| crystal | space group | functional | result | experiment |
|---|---|---|---|---|
| Pd4Sb4Ti2Zr | I-42m | r2SCAN | electron effective mass m* 1.60 mₑ | - |
| Ca2YPt7P3 | I-4m2 | r2SCAN | Pt–P nearest-neighbor distance 2.29 angstrom; Y–Pt nearest-neighbor distance 2.89 angstrom; Ca–P nearest-neighbor distance 3.02 angstrom | - |
| florenskyite (FePTi) | - | r2SCAN | highest spin moment in any atom-centred sphere 2.05 μB; average spin splitting within 1 eV below the valence band maximum 0.076 eV; splitting between spin-up and spin-down bands averaged over the bottom 1 eV of empty states 0.046 eV; highest degree of spin polarisation of an electric current 6 %; stabilization energy of the best altermagnetic state over the best competing magnetic state 28 meV per magnetic atom | - |
| Rb2CuCr4O14·2H2O | P-1 | r2SCAN | separation of the two highest valence bands in the VBM spin channel 0.62 eV; magnitude of the VBM offset between spin channels 0.31 eV | - |
| KBr2F8 | C2/m | r2SCAN+rVV10 | mdh* 9.7 mₑ; effective valence band density of states (300 K) 7.6e+20 cm⁻³; separation of the two highest valence bands in the VBM spin channel 0.54 eV | - |
| Mg2ZnZr2 | I4/mmm | r2SCAN | R(450 nm) 52 %; R(550 nm) 54 %; R(633 nm) 56 %; R(650 nm) 57 % | - |
| IrPd4Pt15 | P4/mmm | r2SCAN | average volume per atom 15.1 Å³/atom | - |
| Ca2Ir2Ge2B | C2/m | r2SCAN | volume-normalised absorption cross-section of a small spherical particle in water over 400–700 nm 14 μm²/μm³; volume-normalised absorption cross-section of a small spherical particle in water over 700–1350 nm 7.5 μm²/μm³ | - |
| Cd4F10Li | C2/m | r2SCAN | E_VBM − E_VBM(opposite spin) 0.02 eV; onset of opposite-spin states above the bottom of the conduction band 2.37 eV | - |
| CeH4Tc | Ama2 | r2SCAN | ΔEf -0.48 eV atom⁻¹ | - |
| As2CoO10Te2 | P-1 | r2SCAN+U | highest spin moment in any atom-centred sphere 2.59 μB | - |
| FeGe2Mg | Cmcm | r2SCAN | average volume per atom 15.6 Å³/atom | - |
| Hf4MnPd | P4/mmm | r2SCAN | size of the spin moment per manganese atom with spin-orbit interaction included 3.80 μB; net μ_spin (SOC) 3.64 μB per formula unit | - |
| H2ILa | P-3m1 | r2SCAN+rVV10 | electron effective mass parallel to the layers 1.1 mₑ; electron density-of-states effective mass 1.7 mₑ; effective density of states in the conduction band at room temperature 5.5e+19 cm⁻³; energy separation to the next conduction band 0.90 eV; mh* 1.3 mₑ; mdh* 2.1 mₑ | - |
| TiPd5In2 | I4/mmm | r2SCAN | L* 85; a* coordinate in CIELAB color space -4; b* value 2; metric chroma C*ab 4 | - |
| F5Li2Pd | Cmcm | HSE06 | computed smallest direct gap 2.90 eV | - |
| CoIr6Mn | P4/mmm | r2SCAN | magnetic moment on the manganese atom -3.37 μB; magnetic moment on the cobalt atom 2.11 μB | - |
| Be2Cl8CsNp | R-3 | r2SCAN+rVV10 | average volume per atom 25.9 Å³/atom | - |
| WCo6Al5 | Cmmm | r2SCAN | net spin moment 0.00 Bohr magnetons per atom | - |
| Ba2CaSi2O6 | R-3m | r2SCAN | ab-plane effective electron mass 2.6 mₑ; effective mass of electrons along the crystallographic c axis 0.67 mₑ | - |
| RbNTeO3F4 | P-1 | r2SCAN | average volume per atom 16.1 Å³/atom | RbNTeO3F4 (P1): volume 16.37 Å³/atom (diffraction) |
| HTe2V | R3m | HSE06 | computed smallest direct gap 1.74 eV; computed band-gap energy (incl. SOC) 1.21 eV; computed SOC-corrected minimum direct gap 1.58 eV | - |
| La6NiRhIr2 | R3 | r2SCAN | average net Bader charge per La atom 1.15 e; average net Bader charge per Ni atom -1.35 e; average net Bader charge per Rh atom -1.66 e; average net Bader charge per Ir atom -1.96 e | - |
| AuFO | R-3 | r2SCAN | shear modulus G 12.9 GPa; elastic modulus 35.0 GPa; lateral contraction ratio ν 0.35; density 7.20 g/cc; bulk modulus 35.8 GPa; AU 5.5 | - |